Computed values

L21 CrCo2Ge, (110) face, 4.0 Å thick layer by WC -> computed Eg 0.00 eV
Pd6AuZn2 (space group Fmmm), (010) face, 10.9 Å thick layer by DFT-r2SCAN -> ⟨dNN⟩ 2.635 Å, z_max − z_min of the slab's atomic positions 8.904 Å, shortest interatomic distance d_min 2.602 Å
CuNbO3 (space group P-1), (010) face, 18.0 Å thick layer by DFT-HSE06 -> computed Eg 2.21 eV; vs experiment: bulk CuNbO3 (C2/m): band gap 1.89 eV (powder, diffuse reflectance)
LiFePb2O6 (space group R3) by DFT-HSE06 -> near-Fermi-level density of states (DOS, window half-width ≈ 0.4 eV) 0.092 states/eV per atom, spin polarization ratio near the Fermi energy -93.29 %, largest atomic spin magnetic moment 0.987 μ_B
Ca2Rh4InGa3 (space group C222), substitutional barium impurity at the calcium site, 1 out of 6 by r²SCAN+SOC (remark: doubtful: it includes the strain energy of another functional's geometry) -> substitutional energy 0.62 eV
MgCd6Se6Te (space group R3m), neutral vacancy on the cadmium sublattice (site 4 of 6), 42-site supercell, all Δμ = 0 relative to the elemental phases by DFT-HSE06 (remark: doubtful: it includes the strain energy of another functional's geometry) -> energy of formation 4.56 eV
AuCu2Zn (space group Pmm2), (110) surface, 6.5 Å film by DFT-PBEsol -> computed Eg 0.00 eV
RbBaRhF6 (space group F-43m), substitutional chlorine impurity at the fluorine site, dopant: Cl, 4.17% by HSE12 -> computed maximum gap around the Fermi energy 5.029 eV, computed E_LUMO − E_HOMO 5.029 eV
Sc2Se3 (space group R-3m) by TASK -> conduction-band effective mass 0.74 m_0
CrB-type TiB, (100) face, 4.9 Å thick layer by PET-MAD-S 1.6 (machine-learned potential) -> surface energy σ 3.76 J/m2
Sr2AgAl (space group P2_1/m), (010) face, 9.3 Å thick layer by HSE12s -> E_vac − EF 2.83 eV
CdIn2O4 (space group I41/amd), Cu substituting for Cd, 1 in 4 by r²SCAN+D3(BJ) -> substitutional energy 2.44 eV
HfTiN2 (space group R3m) by DFT-HSE06 -> near-Fermi-level density of states (DOS, window half-width ≈ 0.4 eV) 0.285 states/eV per atom
KNaAu2Se2 (space group Amm2), neutral selenium on the gold site, 24-site supercell, all Δμ = 0 relative to the elemental phases by BLYP (remark: doubtful: it includes the strain energy of another functional's geometry) -> energy of formation 1.24 eV
Sc3NiC4 (space group Immm) by WC -> near-Fermi-level density of states (DOS, window half-width ≈ 0.2 eV) 0.294 states/eV per atom
Cu2HfS2Se (space group C2/m), (001) face, 13.3 Å thick layer by DFT-HSE06 -> ⟨dNN⟩ 2.348 Å, z_max − z_min of the slab's atomic positions 12.26 Å, shortest interatomic distance d_min 2.280 Å